With r²SCAN, we obtain for copper titanium molybdenum selenide (Cu<sub>6</sub>TiMoSe<sub>8</sub>) (space group P-42m, no. 111) a bulk modulus of 39 GPa. Calculations on C<sub>10</sub>H<sub>16</sub>N<sub>2</sub>O<sub>8</sub> (space group P-1, no. 2) with r2SCAN+rVV10 yield a bulk modulus of 21 GPa. With r²SCAN, we obtain for intermetallic Ti<sub>6</sub>IrPt (space group Pm-3, no. 200) a bulk modulus of 170 GPa. With r²SCAN, we obtain for vanadium silicide (V<sub>6</sub>Si<sub>5</sub>) (space group Ibam, no. 72) a bulk modulus of 178 GPa. With r²SCAN, we obtain for manganese chromium selenide (MnCr<sub>2</sub>Se<sub>4</sub>) (space group C2/m, no. 12) a bulk modulus of 62 GPa. Calculations on barium calcium gallium germanide (BaCaGaGe) (space group Amm2, no. 38) with r²SCAN yield a bulk modulus of 32 GPa. With r²SCAN, we obtain for IrB3 (space group P63/mmc) a bulk modulus of 299 GPa. With r2SCAN+rVV10, we obtain for C<sub>16</sub>H<sub>23</sub>NO<sub>8</sub> (space group P1, no. 1) a bulk modulus of 12 GPa. Calculations on C<sub>13</sub>H<sub>14</sub>CdCl<sub>2</sub>N<sub>2</sub> (space group P2/c, no. 13) with r2SCAN+rVV10 yield a bulk modulus of 19 GPa. With r²SCAN, we obtain for intermetallic BaPd<sub>2</sub>In<sub>2</sub>Ga (space group P4/mmm, no. 123) a bulk modulus of 61 GPa. Calculations on copper gold aluminum telluride (CuAu<sub>2</sub>AlTe<sub>4</sub>) (space group I-42m, no. 121) with r2SCAN+rVV10 yield a bulk modulus of 62 GPa. With r²SCAN, we obtain for palladium indium sulfide (Pd<sub>7</sub>InS<sub>2</sub>) (space group I4/mmm, no. 139) a bulk modulus of 148 GPa. Calculations on palladium titanium oxide (PdTiO<sub>4</sub>) (space group I4<sub>1</sub>md, no. 109) with r²SCAN yield a bulk modulus of 228 GPa. Calculations on intermetallic Cu<sub>7</sub>Au (space group Fm-3m, no. 225) with r²SCAN yield a bulk modulus of 161 GPa. With r2SCAN+rVV10, we obtain for C4H14CdCl2N2O5S (space group P21) a bulk modulus of 27 GPa. Calculations on calcium iridium silicide (Ca<sub>2</sub>IrSi) (space group R3m, no. 160) with r2SCAN+rVV10 yield a bulk modulus of 40 GPa. With r²SCAN, we obtain for scandium magnesium germanide (ScMgGe<sub>2</sub>) (space group P4/mmm, no. 123) a bulk modulus of 77 GPa. Calculations on the yttrium ruthenium palladium carbide Y₂RuPdC (space group P4/mmm, #123) with r²SCAN yield a bulk modulus of 125 GPa. With r²SCAN, we obtain for Sc2RuP (space group Amm2) a bulk modulus of 120 GPa. Calculations on manganese palladium telluride (MnPd<sub>6</sub>Te) (space group P4/mmm, no. 123) with r²SCAN yield a bulk modulus of 154 GPa. With r²SCAN, we obtain for the yttrium copper zinc arsenide YCuZnAs₂ (space group P3m1, #156) a bulk modulus of 87 GPa. With r²SCAN, we obtain for scandium nickel boride (Sc<sub>3</sub>Ni<sub>20</sub>B<sub>6</sub>) (space group Fm-3m, no. 225) a bulk modulus of 224 GPa. Calculations on Fe2(HPO3)3 (space group P63/m) with r2SCAN+U yield a bulk modulus of 26 GPa. With r²SCAN, we obtain for intermetallic Y<sub>5</sub>InAl<sub>4</sub> (space group P4/mmm, no. 123) a bulk modulus of 65 GPa. With r²SCAN, we obtain for SrGaSbO (space group P6<sub>3</sub>mc, no. 186) a bulk modulus of 52 GPa. With r²SCAN, we obtain for intermetallic Pd<sub>4</sub>InGa<sub>3</sub> (space group R3, no. 146) a bulk modulus of 137 GPa. With r²SCAN, we obtain for ScZrRuGa (space group P4mm) a bulk modulus of 128 GPa. With r²SCAN, we obtain for intermetallic CrMnZn (space group Imm2, no. 44) a bulk modulus of 93 GPa. Calculations on calcium platinum nitride (Ca<sub>8</sub>PtN<sub>4</sub>) (space group F-43m, no. 216) with r²SCAN yield a bulk modulus of 53 GPa. Calculations on BaCu<sub>2</sub>BS<sub>4</sub> (space group I-42m, no. 121) with r²SCAN yield a bulk modulus of 74 GPa. When CaMnO3 (Pnma) is measured, the bulk modulus is 171 GPa (orthorhombic perovskite, powder, angle-dispersive XRD under pressure). Calculations on perovskite CaMnO<sub>3</sub> (space group Pnma, no. 62) with r2SCAN+U yield a bulk modulus of 194 GPa. Calculations on cesium molybdenum selenide (CsMo<sub>3</sub>Se<sub>3</sub>) (space group P6<sub>3</sub>/m, no. 176) with r2SCAN+rVV10 yield a bulk modulus of 36 GPa.